formula & space group & method & calculated electronic band gap [eV] & experimental value \\
\hline
arsenic(III) selenide & C2/m, #12 & HSE06 & 0.5 & As2Se3 (amorphous): optical gap = 1.76 eV (300 K, liquid quenched) \\
magnesium dimolybdate & P2$_{1}$/c, #14 & HSE06 & 5.0 & - \\
MoS4 & P1 & HSE06 & 2.1 & MoS4 (amorphous): optical gap = 1.55 eV (film, S/Mo ratio approximately 4, pulsed laser deposited, Tauc plot) \\
Li4Cu5O10 & C2/m & r²SCAN & 0.3 & - \\
RuAu$_{3}$P$_{3}$ & Pm, #6 & r²SCAN+rVV10 & 0.0 & - \\
FeTe2 & C2/m & r²SCAN+rVV10 & 0.0 & FeTe2 (Pnnm): band gap = 0.35 eV (electrical transport) \\
dilithium acetylide & Immm, #71 & HSE06 & 4.7 & - \\
boron subphosphide & Pmna, #53 & HSE06 & 1.3 & B6P (R-3m): band gap = 3.35 eV \\
ZrSnN$_{2}$ & R3m, #160 & HSE06 & 1.4 & - \\
Cr$_{2}$Ti$_{3}$SiO$_{10}$ & C2, #5 & HSE06 & 2.4 & - \\
SrCrSb & P4/nmm & r²SCAN+rVV10 & 0.2 & - \\
Zn$_{3}$Sb$_{2}$As$_{4}$ & I4$_{1}$22, #98 & r²SCAN+rVV10 & 0.3 & - \\
LaNbV2Se5 & P21 & r²SCAN+rVV10 & 0.8 & - \\
LaMnF$_{6}$ & P$\bar{1}$, #2 & r²SCAN+U & 2.2 & - \\
AgInZrTe$_{4}$ & P4/nmm, #129 & r²SCAN+rVV10 & 0.0 & - \\
Cu3Nb2O8 & P-1 & r²SCAN+U & 1.8 & Cu3Nb2O8 (P-1): band gap = 2.5 eV (film, 145 nm, 295 K, UV-vis absorption edge) \\